{"compound": "NbV4Co", "space_group": "F-43m", "method": "HSE06", "calculated band gap [eV]": 0.00}
{"compound": "SnGeS2Se2", "space_group": "Cm", "system": "+2% biaxial strain in the (100) plane", "method": "PET-MAD-S 1.6+D3(BJ) (machine-learned potential)", "strain energy per atom [meV atom⁻¹]": 8.573, "mean in-plane stress (negative in compression) [GPa]": 2.930}
{"compound": "BaLuTe2Br", "space_group": "P4/mmm", "method": "PBEsol", "frequency of the lowest Γ-point optical mode (negative values denote imaginary frequencies) [cm-1]": -39.23}
{"compound": "Co2Pd2Pt", "space_group": "I4mm", "method": "EAM (force field)", "frequency of the lowest Γ-point optical mode (negative values denote imaginary frequencies) [cm-1]": 80.06}
{"compound": "Ba2MnMoO6", "space_group": "Fm-3m", "system": "10 GPa", "method": "PBEsol", "remark": "doubtful", "average volume per atom [Å3/atom]": 11.6, "measured": "Ba2MnMoO6 (Fm-3m) at ambient pressure: volume 13.62 Å³/atom (diffraction)"}
{"compound": "MoMn2Al5", "space_group": "I4/mmm", "system": "-3% axial strain in the [100] direction", "method": "r2SCAN", "magnetic moment [μB per atom]": 0.64}
{"compound": "ZnIn2SnP4", "space_group": "Pmm2", "method": "r2SCAN0", "calculated band gap [eV]": 2.02}
{"compound": "La6Al2NO", "space_group": "Fm-3m", "system": "-3% biaxial strain in the (110) plane, other dimensions held", "method": "M11-L", "remark": "doubtful", "near-Fermi-level density of states (DOS, window half-width ≈ 0.2 eV) [states/eV per atom]": 0.450}
{"compound": "ordered HfS0.4Se0.8Te0.8", "space_group": "P3m1", "method": "r2SCAN-L", "remark": "doubtful: it includes the strain energy of another functional's geometry", "formation energy from the elements [eV/atom]": -1.31}
{"compound": "TlI-type tin monosulfide", "system": "-0.8% axial strain in the [010] direction", "method": "LDA", "optical transition energy (median) [eV]": 2.387}
{"compound": "CsMgZn3As3", "space_group": "Pmm2", "method": "r2SCAN", "strong-absorption onset (α = 10 μm⁻¹) [eV]": 2.324, "optical reflectivity at a wavelength of 589 nm [%]": 33.82, "n at 589 nm": 3.755, "imaginary part of the refractive index at 589 nm": 0.292, "n at 193 nm": 1.014, "imaginary part of the refractive index at 193 nm": 2.149}
{"compound": "C6H14O5", "space_group": "C2", "system": "3 GPa", "method": "DD-r2SCANH", "calculated band gap [eV]": 9.88}
{"compound": "In2TiN3", "space_group": "Cmmm", "method": "PBEsol", "remark": "without LO-TO splitting", "ω_max(Γ) [cm-1]": 559}
{"compound": "BaAu2O2", "space_group": "I4_1/amd", "method": "PBEsol", "hole effective mass (harmonic mean over directions) [m0]": 0.362}
{"compound": "ordered Cd0.25Hg0.75S0.75Se0.25", "space_group": "R3m", "method": "r2SCAN+rVV10", "near-Fermi-level density of states (DOS, window half-width ≈ 0.2 eV) [states/eV per atom]": 0.412}
{"compound": "ordered Mg0.75Cd0.25F2", "space_group": "Cmmm", "method": "PBEsol", "remark": "doubtful", "hole effective mass (harmonic mean over directions) [m0]": 1.565}